crystal, space group, system, method, remark, result, experimental value
rhombohedral Na2SiMoO6, R-3, -, LAK, doubtful: it includes the strain energy of another functional's geometry, formation energy -2.4 eV/atom, -
Cl, -, 2D sheet, PBE+D3, -, work function 6.6 eV, -
NbSnSe4, -, sheet, WC, -, density of states within about 0.2 eV of the Fermi level 0.438 states/eV per atom, -
orthorhombic PtSi, -, -, DFT (PBE), -, volume 15 Å³/atom, volume 14.79 Å³/atom (diffraction)
anatase TiO2, I41/amd, -, DFT (PBEsol), -, formation energy -3.2 eV/atom, "formation enthalpy -935 kJ/mol (anatase, 298 K)"
Ag2InSn, P3m1, -2% biaxial strain in the (0001) plane, RPBE, doubtful, density of states within about 0.2 eV of the Fermi level 0.305 states/eV per atom, -
TeMoO6, P4/mbm, -, DFT (PBEsol), doubtful: the gap is so narrow that the bands may be inverted, hole mass (harmonic mean over directions) 1.679 m_e, -
orthorhombic SiGe, Imm2, -, DFT (PBEsol), -, transverse speed of sound in a polycrystal 3.802 km/s; elastic Debye temperature 451.8 K, -
wurtzite AlSb, -, -, GW (G₀W₀@PBE), -, calculated smallest direct gap 1.638 eV, AlSb (F-43m): smallest direct gap 2.22 eV (300 K)
InGaAs2, P3m1, -, PET-OMat-S (machine-learned potential), without LO-TO splitting, highest zone-center phonon 229 cm-1, -
orthorhombic Zr3GeO8, Amm2, -, DFT (PBE), -, electron effective mass 0.76 m_e, -
MgPdTe4, P21/c, -0.5% biaxial strain in the (010) plane, DFT (r2SCAN), -, density of states within about 0.4 eV of the Fermi level 0.429 states/eV per atom, -
tetragonal PbSrHf2O6, P4/mmm, -, SevenNet-0 (machine-learned potential), -, volume 14 Å³/atom, -
tetragonal HfTiSi2O8, I-4m2, on the lattice of HfSnSi2O8, hybrid DFT (HSE06), -, calculated smallest direct gap 4.084 eV, -
orthorhombic WMoS6, Amm2, -, rVV10, -, density of states within about 0.2 eV of the Fermi level 0.328 states/eV per atom, -
orthorhombic Ga3AlP2Sb2, Amm2, -, PET-MAD-S 1.6 (machine-learned potential), -, elastic Debye temperature 321.9 K, -